formula; space group; case; experiment; method; remark; result
K3Ta2NbO9; P4/mmm; -; -; MACE-MPA-0 (machine-learned potential); -; "Hill-averaged shear modulus GH 108.8 GPa; Young's modulus (Voigt–Reuss–Hill average) 269.0 GPa; C11 362.1 GPa; C12 73.44 GPa; C13 72.92 GPa; C33 363.5 GPa"
Au2Ga2SSe3; P3m1; -; -; PBE+D3(BJ); doubtful; avg. NN distance at the Au site (4 neighbors) 2.628 Å
Ti2CuAl3; Cm; +0.75% biaxial strain in the (010) plane; -; DFT-PBE; -; electronic density of states near the Fermi level (within about 0.2 eV) 0.755 states/eV per atom
BiSbSe2Te; -; sheet, +1% biaxial strain in its plane; -; DFT-r2SCAN; -; "⟨dNN⟩ 2.916 Å; thickness between the outermost atoms 7.133 Å; smallest first-neighbour distance of antimony 2.830 Å; longest Sb–neighbour distance in the first coordination sphere 3.174 Å"
Nb2RuIrO8; Cmmm; +1.5% uniaxial strain along [010]; -; DFT-PBE; -; "cell parameter a 6.600 Å; cell length b 6.773 Å; cell parameter along the c axis 6.222 Å; volumetric mass density 7.248 g/cm³; ⟨dNN⟩ 2.020 Å; smallest first-neighbour distance of oxygen 2.005 Å"
Sr2AsH; P4/mmm; -; -; DFT-PBE; -; "Hill-averaged shear modulus GH 24.98 GPa; Young's modulus (Voigt–Reuss–Hill average) 60.78 GPa; C11 77.97 GPa; C12 27.67 GPa; C13 7.19 GPa; C33 82.67 GPa"
MoNb2CN2; P-6m2; -; -; DFT-PBE; doubtful: it includes the strain energy of another functional's geometry; E_form -0.65 eV atom⁻¹
Li2PtGa; F-43m; -; volume = 13.97 Å³/atom (diffraction); DFT-PBE; -; cell volume per atom 14.0 A^3/atom
In2Ga2N3As; P3m1; at 1 GPa; -; PBE+D3(BJ); -; cell volume per atom 15.9 A^3/atom
Mn3Ni9Ga4; P4/mmm; -; -; DFT-PBE; -; E_form -0.28 eV atom⁻¹
BaMg2P2; P-3m1; -; -; DFT-HSE06; -; calculated lowest direct bandgap 2.499 eV
SnSi7C8; R3m; +1% biaxial strain in the (0001) plane; -; DFT-PBE; -; conduction-band effective mass 0.43 m_e
EuPdCdZn; F-43m; -; -; DFT-PBEsol; -; calculated band gap 0.00 eV
Y3NbO7; Cmmm; -; -; MACE-MPA-0+D3(BJ) (machine-learned potential); -; cell volume per atom 13.7 A^3/atom
rutile-type CoF2; -; -4.5% biaxial strain in the (001) plane; -; DFT-PBE; -; net spin moment 0.00 μB/atom
BaSrTi2O6; Fm-3m; -; -; DFT-PBE; doubtful: it includes the strain energy of another functional's geometry; E_form -3.09 eV atom⁻¹
Ru5Ni; P-3m1; -; -; DFT-r2SCAN; -; electronic density of states near the Fermi level (within about 0.4 eV) 0.934 states/eV per atom
Tl2Ge2Br3I3; Pmmm; at 1.5 GPa; -; DFT-PBE; -; calculated band gap 0.00 eV
WReS2Se2; P-3m1; -; -; PBE+D3(BJ); -; E_form -0.49 eV atom⁻¹
Ni2AlO4; Fd-3m; -; -; DFT-PBE; -; "Hill-averaged shear modulus GH 45.77 GPa; Young's modulus (Voigt–Reuss–Hill average) 127.5 GPa; C11 222.7 GPa; C12 185.5 GPa; C44 82.26 GPa; maximum site-projected spin moment 1.205 μB"
SnSiC2; P-3m1; -; -; PET-OMAD-S (machine-learned potential); doubtful: it includes the strain energy of another functional's geometry; E_form 0.84 eV atom⁻¹
Y2ScGaAlN5; Cm; +1.5% uniaxial strain along [100]; -; PET-OMAD-S (machine-learned potential); -; "strain energy 2.122 meV per atom; uniaxial stress σ (positive in tension) 4.038 GPa"
wurtzite SiC; -; -; "electronic permittivity = 6.84 (2H, along c), refractive index = 2.6686 (2H, at 500 nm); SiC (phase not stated): size of the birefringence = 0.043 (single crystal, at 589 nm)"; DFT-r2SCAN; -; "minimum optical phonon frequency ω_min at the Γ point (imaginary modes negative) 270.8 cm⁻¹; ⟨ε∞⟩ 6.586; n_avg (long-wavelength limit, mean over directions) 2.566; ne − no 0.066"
In3Al2As2Sb3; Imm2; -; -; DFT (LDA); -; E_form -0.17 eV atom⁻¹